Computed values

Formula & Space group & System & lab value & Theory & Remark & Result \\
\hline
GeCdSn$_2$SbAs$_3$ & No. 8 & - & - & PET-OMat-S (machine-learned potential) & - & lowest optical phonon at the zone centre (negative if imaginary) 42.21 cm⁻¹ \\
ordered ZnS$_{0.4}$Se$_{0.4}$Te$_{0.2}$ & No. 44 & - & - & r2SCAN & - & lattice constant a 4.004 Å; lattice constant b 4.004 Å; lattice constant c 28.07 Å; density 4.993 g/cm³; mean distance to the nearest neighbour 2.417 Å \\
YTi2N3 & P-3m1 & - & - & PBEsol & - & resistivity at 300 K 24.3 μΩ cm \\
Ti$_2$InSb$_3$ & No. 115 & - & - & PBEsol & - & lowest optical phonon at the zone centre (negative if imaginary) 66.30 cm⁻¹; resistivity from phonons at 300 K (in the basal plane) 31.79 μΩ cm; resistivity from phonons at 300 K (along c) 141.1 μΩ cm; electron-phonon coupling constant λ 0.394; electrons' mean free path at 300 K 5.368 nm \\
In$_4$GaAlP$_2$As$_4$ & No. 1 & - & - & MACE-MPA-0 (machine-learned potential) & - & formation energy -0.30 eV per atom \\
Mo$_3$Rh$_2$Pt & No. 187 & on the lattice of Mo3Rh2Ni & - & PBEsol & - & density of states within about 0.2 eV of the Fermi level 0.796 states/eV per atom \\
CaTiPd$_2$ & No. 123 & on the lattice of CaTiNi2 & - & MS-PBEl & - & density of states within about 0.2 eV of the Fermi level 0.710 states/eV per atom \\
Sn3CSi & R3m & - & - & SevenNet-l3i5 (machine-learned potential) & - & volume 23.3 Å³ per atom \\
WMoGa & I4mm & - & - & LDA & - & volume 14.8 Å³ per atom \\
ZnInGe$_3$ & No. 8 & - & - & OFR2 & - & formation energy 0.21 eV per atom \\
ordered Ba$_2$Sn$_{0.5}$Si$_{0.5}$O$_4$ & No. 6 & - & - & optB86b-vdW & - & calculated smallest direct gap 3.345 eV \\
Y$_2$MnRe$_3$Al$_4$C$_2$ & No. 69 & - & - & rMS-RPBEl & - & density of states within about 0.4 eV of the Fermi level 0.499 states/eV per atom; spin polarisation near the Fermi level -2.49 %; largest spin moment on one atom 2.022 μB \\
RuAl5 & P-62m & - & - & MS1 & - & volume 14.8 Å³ per atom \\
Li$_3$SeH & No. 221 & - & - & HSE06 & - & calculated smallest direct gap 5.096 eV \\
Ba3La4O9 & R-3 & - & - & MACE-MPA-0 (machine-learned potential) & without LO-TO splitting & highest zone-center phonon frequency 603 cm⁻¹ \\
Sr$_2$Ag & No. 139 & on the lattice of Ba2Ag & - & r2SCAN & - & mean distance to the nearest neighbour 3.508 Å; mean distance from the Sr site to its 9 nearest neighbours 3.829 Å \\
ordered In$_2$STe$_{1.5}$Se$_{0.5}$ & No. 1 & +2% biaxial strain in the (010) plane & - & HSE06 & - & calculated band gap 1.91 eV \\
SrPtSe$_6$ & No. 2 & - & - & r2SCAN & - & hole mass (harmonic mean over directions) 0.721 m_e; shear modulus (Hill average) 9.20 GPa; Young's modulus (Hill average) 23.91 GPa; Poisson's ratio (Hill average) 0.299; longitudinal speed of sound in a polycrystal 2.557 km/s \\
Mg4ZnO5 & I4/mmm & at 12 GPa & - & r2SCAN & - & mean lattice thermal conductivity at 300 K 36.78 W/(m K); lattice thermal conductivity across the c axis at 300 K 41.63 W/(m K); mean lattice thermal conductivity at 300 K with a single isotope of each element 39.71 W/(m K) \\
SO$_2$ & No. 41 & - & - & rVV10 & - & formation energy -1.17 eV per atom \\
Mg$_2$AgInS$_4$ & No. 8 & - & - & r2SCAN & - & shear modulus (Hill average) 17.39 GPa; Young's modulus (Hill average) 47.29 GPa; Poisson's ratio (Hill average) 0.359; longitudinal speed of sound in a polycrystal 4.741 km/s; transverse speed of sound in a polycrystal 2.220 km/s \\
Nb$_3$Fe & No. 225 & - & - & r2SCAN & doubtful: a missing or small moment may come from starting with too little spin, or none & lowest optical phonon at the zone centre (negative if imaginary) 209.3 cm⁻¹ \\
ordered In$_{0.25}$Al$_{0.75}$P$_{0.5}$Sb$_{0.5}$ & No. 8 & - & - & SevenNet-0 (machine-learned potential) & - & lowest optical phonon at the zone centre (negative if imaginary) 55.79 cm⁻¹ \\
Sr$_2$SnO$_4$ & No. 55 & on the lattice of Ca2SnO4 & unstrained Sr2SnO4 (Cmce): optical gap 4.6 eV (roughly, at an unstated temperature, by optical absorption) & HSE06 & - & calculated band gap 4.64 eV \\